DFT results

## FeCo2 (R3m, No. 160), Ir_{Co} center (16-fold site), substituted fraction x = 1/16
DFT-PBEsol results
electronic density of states near the Fermi level (within about 0.4 eV): 1.112 states/eV per atom
spin polarization P close to the Fermi level: -39.08 %
net spin magnetization integrated over the cell: 42.99 μ_B
max. atomic spin moment m_s: 2.744 μ_B

## TaRu3 (P63/mmc, No. 194)
DFT-PBEsol results
electronic density of states near the Fermi level (within about 0.4 eV): 1.161 states/eV per atom

## Pt5Ni4Cu (P4/mmm, No. 123), Ga_{Pt} center (site 1 of 3), with 20% gallium
AM05 results
electronic density of states near the Fermi level (within about 0.4 eV): 1.289 states/eV per atom
net spin magnetization integrated over the cell: 0.000 μ_B
max. atomic spin moment m_s: 0.000 μ_B

## L12 FePt3 (Pm-3m, No. 221)
TM results
remark: not the ground state
electronic density of states near the Fermi level (within about 0.4 eV): 1.004 states/eV per atom
spin polarization P close to the Fermi level: -36.22 %
max. atomic spin moment m_s: 3.300 μ_B
experiment: ordered moment = 3.3 μB (for Fe, neutron diffraction)

## Cu2C3S3 (P-1, No. 2)
HSE12s results
electronic density of states near the Fermi level (within about 0.4 eV): 0.126 states/eV per atom

## RuAg2Zn5 (Fmmm), neutral Ag vacancy, 32-atom cell
r2SCAN+SOC results
electronic density of states near the Fermi level (within about 0.4 eV): 0.332 states/eV per atom

## Ag2CuSn (P4/mmm), Pd substituting for Cu, 1 in 8
MS1 results
electronic density of states near the Fermi level (within about 0.4 eV): 0.299 states/eV per atom

## TiTaC (R3m, No. 160), Zr_{Ta} center (site 1 of 2), substituted fraction x = 1/8
DFT-HSE06 results
electronic density of states near the Fermi level (within about 0.4 eV): 0.425 states/eV per atom

## IrO2 (iridium oxide) (Pa-3, No. 205), Se_{Ir} center, with 12.5% selenium
vdW-DF3-opt1 results
electronic density of states near the Fermi level (within about 0.4 eV): 0.567 states/eV per atom

## Hf2NbSb (P4/mmm, No. 123), Ti_{Nb} center, substituted fraction x = 1/8
DFT-HSE06 results
electronic density of states near the Fermi level (within about 0.4 eV): 0.517 states/eV per atom

## L12 TiIr3 (Pm-3m), Nb substituting for Ti, 1 in 8
DFT (LDA) results
electronic density of states near the Fermi level (within about 0.4 eV): 0.685 states/eV per atom

## Nb2Mo6CN7 (P3m1, No. 156)
DFT-HSE06 results
electronic density of states near the Fermi level (within about 0.4 eV): 0.252 states/eV per atom

## Sn3Si4C3 (P1, No. 1), neutral V_{C} center (site 3 of 3), cell size N_atoms = 30
DFT-HSE06 results
electronic density of states near the Fermi level (within about 0.4 eV): 0.210 states/eV per atom

## Sr2AgCu3As4 (C222, No. 21), Au_{Cu} center (4-fold site), substituted fraction x = 1/9
DFT-PBEsol results
electronic density of states near the Fermi level (within about 0.4 eV): 0.332 states/eV per atom

## LaPd2Al4Si (P4/nmm, No. 129), neutral V_{Pd} center (8-fold site), cell size N_atoms = 32
LAK results
electronic density of states near the Fermi level (within about 0.4 eV): 0.340 states/eV per atom

## LaMnAl3 (R-3m, No. 166), Mg_{Mn} center, substituted fraction x = 1/7
DFT-PBEsol results
remark: doubtful: the average over energy may be far from the value at the Fermi level itself, and can even change the other way
electronic density of states near the Fermi level (within about 0.4 eV): 0.356 states/eV per atom

## HfZrMoN3 (P-6m2, No. 187)
DFT (LDA) results
electronic density of states near the Fermi level (within about 0.4 eV): 0.547 states/eV per atom

## TiCo2Ni (P4/mmm, No. 123), neutral V_{Co} center, cell size N_atoms = 32
r2SCAN+rVV10 results
remark: doubtful
electronic density of states near the Fermi level (within about 0.4 eV): 0.543 states/eV per atom
spin polarization P close to the Fermi level: -80.12 %
net spin magnetization integrated over the cell: 13.19 μ_B
max. atomic spin moment m_s: 1.414 μ_B

## NbPtCu4 (F-43m, No. 216)
HISS results
electronic density of states near the Fermi level (within about 0.4 eV): 0.339 states/eV per atom

## Hf2NbAg (P4/mmm, No. 123)
optB88-vdW results
electronic density of states near the Fermi level (within about 0.4 eV): 1.000 states/eV per atom

## CaAu10Ag2 (P-1)
DFT-HSE06 results
remark: doubtful
electronic density of states near the Fermi level (within about 0.4 eV): 0.214 states/eV per atom

## VPd3 (Pm-3m, No. 221)
AM05 results
remark: not the ground state
electronic density of states near the Fermi level (within about 0.4 eV): 1.001 states/eV per atom
spin polarization P close to the Fermi level: 74.72 %
max. atomic spin moment m_s: 1.339 μ_B

## Ba2Mg3Al (R-3m), Sn substituting for Al, 1 in 4
DFT-PBEsol results
electronic density of states near the Fermi level (within about 0.4 eV): 0.781 states/eV per atom

## Au2GaTe3 (Cc, No. 9)
DFT-HSE06 results
electronic density of states near the Fermi level (within about 0.4 eV): 0.329 states/eV per atom

## LaZnHfAs3 (P21/m, No. 11), neutral As_{Zn} center, cell size N_atoms = 24
DFT-r2SCAN results
electronic density of states near the Fermi level (within about 0.4 eV): 0.205 states/eV per atom

## SrMg2PtSi (I4mm, No. 107), Ag_{Pt} center, substituted fraction x = 1/5
DFT (LDA) results
electronic density of states near the Fermi level (within about 0.4 eV): 0.426 states/eV per atom

## MgPdGa (P-6m2, No. 187), neutral Mg_{Ga} center, cell size N_atoms = 36
OFR2 results
electronic density of states near the Fermi level (within about 0.4 eV): 0.316 states/eV per atom

## Nb3VN4 (P3m1, No. 156)
vdW-DF-cx results
electronic density of states near the Fermi level (within about 0.4 eV): 0.504 states/eV per atom

## La2Ni3AuAs4 (P-4m2, No. 115), neutral V_{As} center (site 3 of 3), cell size N_atoms = 40
OFR2 results
electronic density of states near the Fermi level (within about 0.4 eV): 0.484 states/eV per atom

## AuSb2F12 (P-1, No. 2)
DFT-r2SCAN results
remark: doubtful: a missing or small moment may come from starting with too little spin, or none
electronic density of states near the Fermi level (within about 0.4 eV): 0.181 states/eV per atom

## HfTaFe4 (F-43m, No. 216)
DFT (LDA) results
electronic density of states near the Fermi level (within about 0.4 eV): 1.086 states/eV per atom
spin polarization P close to the Fermi level: -19.96 %
max. atomic spin moment m_s: 1.727 μ_B

## Ag2Cr3TaS8 (R-3m, No. 166), neutral V_{Cr} center, cell size N_atoms = 28
DFT-PBEsol results
remark: doubtful: the moment doesn't fit the electron count, so bands are partly filled on this k-mesh
electronic density of states near the Fermi level (within about 0.4 eV): 0.422 states/eV per atom
spin polarization P close to the Fermi level: 57.72 %
net spin magnetization integrated over the cell: 12.15 μ_B
max. atomic spin moment m_s: 2.678 μ_B